Calculated properties

With DFT (r2SCAN), we obtain for HfW2VC4 in I4/mmm a formation energy of -0.31 eV per atom. With DFT-PBEsol, we obtain for CdMgSeS in Pc, monoclinic a hole mass (harmonic mean over directions) of 0.485 m_e, a shear modulus (Hill average) of 16.00 GPa, a Young's modulus (Hill average) of 43.19 GPa, a highest zone-centre vibration of the computed cell of 331.9 cm⁻¹, an energy of mixing from MgCdSe2 and MgCdS2 in the Pc structure of 23.51 meV/atom and a Poisson's ratio (Hill average) of 0.349. Calculations on L10 PdPt with DFT-PBEsol yield a density of states within about 0.2 eV of the Fermi level of 1.847 states/eV per atom, a mean Fermi velocity of 3.355 10⁵ m/s, a Drude plasma energy (mean over directions) of 7.807 eV, a Drude plasma energy (in the basal plane) of 7.921 eV, a Drude plasma energy (along c) of 7.574 eV and a resistivity times mean free path, ρλ (mean over directions) of 4.042 10⁻¹⁶ Ω m². Calculations on Nb4Ti4Se3S in I4mm, tetragonal with r²SCAN+D3(BJ) yield a density of states within about 0.4 eV of the Fermi level of 0.601 states/eV per atom, a highest zone-centre vibration of the computed cell of 323.6 cm⁻¹ and an energy of mixing from TiNbSe and TiNbS in the P4/nmm structure of 3.943 meV/atom. With LAK, we obtain for BiRbFr2H6 in Fm-3m, cubic (remark: doubtful: it includes the strain energy of another functional's geometry) a formation energy of -0.03 eV per atom. Calculations on AlGa2InAs4 in Pmm2, orthorhombic (biaxially strained by -1.6% in the (001) plane) with DFT-PBEsol yield a lowest optical phonon at the zone centre (negative if imaginary) of 50.11 cm⁻¹. With PET-OMat-S (machine-learned potential), we obtain for TlBaLiSb2 in I-4m2, tetragonal a formation energy of -0.56 eV per atom. With RPA@r²SCAN, we obtain for Co2HfSi2 in I4/mmm a formation energy of -0.61 eV per atom. With r²SCAN+SOC, we obtain for Pb3MgS2Se2 in R3m, rhombohedral (remark: doubtful: the gap is so narrow that the bands may be inverted) an electron effective mass of 0.30 electron masses. With DFT-PBEsol, we obtain for CoVGe in F-43m, cubic an electron effective mass of 0.38 electron masses. Calculations on MoZnN2 in P6_3/mmc, hexagonal with PBEsol on HSE06 bands with spin–orbit coupling yield a hole mobility at 300 K (in the basal plane) of 69.09 cm²/(V s), a hole mobility at 300 K (along c) of 67.39 cm²/(V s), a hole mobility at 300 K (in the strained plane, on average) of 69.09 cm²/(V s) and a hole mobility at 300 K (normal to the strained plane) of 67.39 cm²/(V s). Calculations on Hg3CdSSe3 in Pm, monoclinic with Stillinger-Weber (force field) yield a shear modulus (Hill average) of 22.96 GPa, a Young's modulus (Hill average) of 60.52 GPa, a highest zone-centre vibration of the computed cell of 337.7 cm⁻¹, an energy of mixing from Cd4SSe3 and Hg4SSe3 in the Pm structure of -0.066 meV/atom, a Poisson's ratio (Hill average) of 0.318 and a longitudinal speed of sound in a polycrystal of 3.387 km/s. Calculations on V2SiMoC4 in P3m1, trigonal (biaxially strained by -0.5% in the (0001) plane) with DFT-PBEsol yield a lowest optical phonon at the zone centre (negative if imaginary) of 77.57 cm⁻¹. Calculations on K2NiF4-type Ca2SiO4 in I4/mmm (+2.4% uniaxial strain along [110]) with MACE-MPA-0+D3(BJ) (machine-learned potential) yield a volume of 10.8 Å³ per atom. As measured, unstrained Ca2SiO4 (P21/c) has a volume of 12.33 Å³/atom (diffraction). With hybrid DFT (HSE06), we obtain for Cd4K2Cs2AsP3 in Cm, monoclinic a calculated band gap of 0.86 eV. With HSE12s, we obtain for Li2HfCl6 in R-3 a calculated smallest direct gap of 5.808 eV. With rVV10, we obtain for CS14 in R-3m, rhombohedral (at 4.5 GPa) a lowest optical phonon at the zone centre (negative if imaginary) of 38.42 cm⁻¹. With HSE06+D3(BJ), we obtain for CdI2-type hafnium diselenide (at 6 GPa) a volume of 21.2 Å³ per atom. Calculations on BaIn2Se2Te2 in Cccm with DFT-PBEsol yield a transverse speed of sound in a polycrystal of 1.463 km/s and an elastic Debye temperature of 150.0 K. Calculations on NbMoZrN3 in P3m1, trigonal with RPA@r²SCAN yield a formation energy of -0.99 eV per atom. Calculations on Cu4Nb in I4/m, tetragonal with PET-OMat-S (machine-learned potential) yield a volume of 13.2 Å³ per atom. Calculations on Ti2MoS4Se2 in P-6m2 with MS0 (remark: doubtful: it includes the strain energy of another functional's geometry) yield a formation energy of -1.04 eV per atom. With hybrid DFT (HSE06), we obtain for Sc3SeTe2 in Immm, orthorhombic a calculated band gap of 0.00 eV. Calculations on NiAu2Ba in R-3m, rhombohedral with DFT-PBEsol yield a volume of 23.4 Å³ per atom.